{"formula": "Pd5Sn7", "sg": "I4mm", "case": "In dopant on a Sn site (site 2 of 3), 1/21 substitution", "xc": "PET-OMAD-S (machine-learned potential)", "ΔE_sub [eV]": -0.09}
{"formula": "MnFe2Ni", "sg": "R-3m", "xc": "HSE06 hybrid DFT", "remark": "doubtful: it includes the strain energy of another functional's geometry", "heat of formation [eV per atom]": 0.47}
{"formula": "Gd2O3", "case": "(11-20) film, about 7 Å thick, with La for the outermost Gd", "xc": "DFT (PBEsol)", "electron affinity [eV]": 1.12}
{"formula": "plutonium oxychloride(100) surface", "sg": "P4/nmm", "case": "slab thickness = 9.8 Å", "xc": "r2SCAN meta-GGA", "remark": "doubtful", "density of states N(E) averaged over approximately EF ± 0.2 eV [states/eV per atom]": 0.938, "spin polarization near EF [%]": 100}
{"formula": "Ti5RhPd4", "sg": "P4/mmm", "case": "Sc dopant on a Ti site (site 1 of 3), 1/20 substitution", "xc": "DFT (PBEsol)", "density of states N(E) averaged over approximately EF ± 0.4 eV [states/eV per atom]": 1.159}
{"formula": "Ti4O5", "sg": "I4/m", "case": "In dopant on a Ti site, 1/16 substitution", "xc": "PET-OMat-S (machine-learned potential)", "ΔE_sub [eV]": 5.16}
{"formula": "Ag3Zn4Al4(100) surface", "sg": "P-1", "case": "slab thickness = 4.7 Å", "xc": "r2SCAN+SOC", "density of states N(E) averaged over approximately EF ± 0.2 eV [states/eV per atom]": 0.341}
{"formula": "SrLaAgSTe2", "sg": "Cmcm", "case": "Bi dopant on a Te site, 1/12 substitution", "xc": "HSEsol", "remark": "doubtful", "theoretical largest eigenvalue gap in the neighborhood of the Fermi level [eV]": 0.364, "net spin magnetization integrated over the cell [Bohr magnetons]": 1, "highest spin moment of any atom [Bohr magnetons]": 0.260}
{"formula": "Cr2Pd3Pt3", "sg": "Fmmm", "xc": "DFT (PBEsol)", "magnetic moment [μB per atom]": 0.64}
{"formula": "orthorhombic magnesium germanium nitride", "sg": "Pna2_1", "case": "Sc dopant on a Ge site, 1/8 substitution", "xc": "r2SCAN+rVV10", "theoretical largest eigenvalue gap in the neighborhood of the Fermi level [eV]": 3.178, "theoretical gap between the highest occupied and lowest unoccupied levels [eV]": 0.000, "experimental value": "MgGeN2 (Pna21): band gap 4.28 eV (film, optical transmittance)"}
{"formula": "silver(I) arsenate", "sg": "R3c", "case": "H dopant on an O site (1-fold site), 1/16 substitution", "xc": "PBEsol+D3", "remark": "doubtful: it includes the strain energy of another functional's geometry", "ΔE_sub [eV]": 2.24}
{"formula": "CoPt2Ni2Si4", "sg": "P3m1", "xc": "DFT (PBEsol)", "bulk modulus B0 [GPa]": 154}
{"formula": "Ti2Pd3", "sg": "C2/m", "case": "Cd dopant on a Ti site, 1/12 substitution", "xc": "DFT (PBEsol)", "lattice parameter along the a axis [Å]": 4.654, "lattice parameter b [Å]": 14.19, "cell length c [Å]": 4.593, "average bond length at the dopant site (12 nearest neighbors) [Å]": 2.875, "change in cell volume per atom [%]": 0.654}
{"formula": "MgIn2(001) surface", "sg": "C2/c", "case": "slab thickness = 20.6 Å", "xc": "DFT (PBEsol)", "density of states N(E) averaged over approximately EF ± 0.2 eV [states/eV per atom]": 0.388}
{"formula": "Rb2CuAuCl6(100) surface", "sg": "I4/mmm", "case": "slab thickness = 7.0 Å", "xc": "DFT-LDA", "electron affinity [eV]": 5.14}
{"formula": "Ba3LaMg10Si6", "sg": "I4mm", "xc": "MACE-MPA-0 (machine-learned potential)", "Voigt–Reuss–Hill shear modulus [GPa]": 30.51, "E_VRH [GPa]": 74.55, "ω_max(Γ) of the simulation cell [cm⁻¹]": 310.9, "enthalpy of mixing ΔH_mix from the P4mm end members La2Mg5Si3 and Ba2Mg5Si3 [meV atom⁻¹]": 17.40, "Poisson's ratio (Voigt–Reuss–Hill average)": 0.222, "longitudinal wave speed cL in a polycrystal [km s⁻¹]": 5.152}
{"formula": "ScAl5N6", "sg": "P3m1", "case": "neutral Al vacancy (site 4 of 5), periodic cell with 48 atoms", "xc": "r2SCAN+rVV10", "net spin magnetization integrated over the cell [Bohr magnetons]": 3, "highest spin moment of any atom [Bohr magnetons]": 0.609}
{"formula": "Cu2InGaSe4", "sg": "I-4", "xc": "HSE06 hybrid DFT", "heat of formation [eV per atom]": -0.52}
{"formula": "BaAg3In", "sg": "I4mm", "case": "(100) surface, 5.0 Å film", "xc": "r2SCAN meta-GGA", "avg. NN distance rNN [Å]": 2.867, "extent of the slab's atomic coordinates along the surface normal [Å]": 3.076, "shortest interatomic distance [Å]": 2.737}
{"formula": "Ga7AlP4As4", "sg": "P3m1", "case": "Ge substituting for As (site 4 of 4), 25% Ge", "xc": "r2SCAN meta-GGA", "lattice parameter along the a axis [Å]": 3.901, "cell length c [Å]": 26.14, "average bond length at the dopant site (4 nearest neighbors) [Å]": 2.491, "change in cell volume per atom [%]": 0.129}
{"formula": "Ti3Fe4Ga", "sg": "P4/mmm", "xc": "PBEsol+SOC", "density of states N(E) averaged over approximately EF ± 0.2 eV [states/eV per atom]": 0.603}
{"formula": "NiCuZnAl", "sg": "P4mm", "xc": "HSE06 hybrid DFT", "theoretical band gap [eV]": 0.00}
{"formula": "MnIr2Al4", "case": "slab model of the (0001) surface, ~13 Å thick, indexed on the ordered crystal's axes", "xc": "HSE06 hybrid DFT", "theoretical band gap [eV]": 0.00}
{"formula": "CoNiCuAl3", "sg": "P4mm", "case": "(110) surface, 6.1 Å film", "xc": "HSE06 hybrid DFT", "remark": "doubtful: it includes the strain energy of another functional's geometry", "E_surf [J/m²]": 1.60}
{"formula": "thortveitite-type manganese(II) pyrophosphate", "sg": "C2/m", "xc": "r2SCAN+rVV10", "remark": "not the ground state", "theoretical largest eigenvalue gap in the neighborhood of the Fermi level [eV]": 2.875, "theoretical gap between the highest occupied and lowest unoccupied levels [eV]": 2.875}
{"formula": "Sc4PdCu2Ga", "sg": "R-3m", "xc": "DFT (PBEsol)", "c33 [GPa]": 181.0, "c44 [GPa]": 39.89, "Poisson's ratio (Voigt–Reuss–Hill average)": 0.316, "longitudinal wave speed cL in a polycrystal [km s⁻¹]": 5.210, "vt (polycrystal) [km s⁻¹]": 2.703, "Debye characteristic temperature from elastic data [K]": 348.9}
{"formula": "SrPd2As2P2", "sg": "Immm", "xc": "HSE06 hybrid DFT", "Voigt–Reuss–Hill shear modulus [GPa]": 29.36, "E_VRH [GPa]": 79.14, "ω_max(Γ) of the simulation cell [cm⁻¹]": 439.1, "Poisson's ratio (Voigt–Reuss–Hill average)": 0.348, "longitudinal wave speed cL in a polycrystal [km s⁻¹]": 4.674, "vt (polycrystal) [km s⁻¹]": 2.259}
{"formula": "K5AuO2Te", "sg": "P4/mmm", "case": "neutral K vacancy (10-fold site), periodic cell with 36 atoms", "xc": "r2SCAN+D3(BJ)", "net spin magnetization integrated over the cell [Bohr magnetons]": 1, "highest spin moment of any atom [Bohr magnetons]": 0.115}
{"formula": "BaScAuS3", "sg": "P2_1/m", "case": "neutral Au vacancy, periodic cell with 48 atoms", "xc": "rev-vdW-DF2", "remark": "doubtful", "theoretical largest eigenvalue gap in the neighborhood of the Fermi level [eV]": 0.338}
{"formula": "IrNi3B2", "case": "slab model of the (100) surface, slab thickness ca. 11 Å, Miller indices {111} in the underlying cubic lattice, Co substitution at the outermost Ir positions", "xc": "EV93", "density of states N(E) averaged over approximately EF ± 0.2 eV [states/eV per atom]": 0.547, "spin polarization near EF [%]": -12.94, "highest spin moment of any atom [Bohr magnetons]": 1.368}
{"formula": "Ti3Cu4Si2", "sg": "P-62m", "case": "(10-10) surface, 20.9 Å film", "xc": "HSE06 hybrid DFT", "E_vac − EF [eV]": 3.58}
{"formula": "Mg4Pt2GaSi", "sg": "P-6m2", "case": "neutral Pt-on-Ga antisite, 32-atom cell", "xc": "r2SCAN meta-GGA", "average outward displacement of the defect's nearest neighbors [Å]": 0.146, "maximum change in position of a host atom [Å]": 0.146}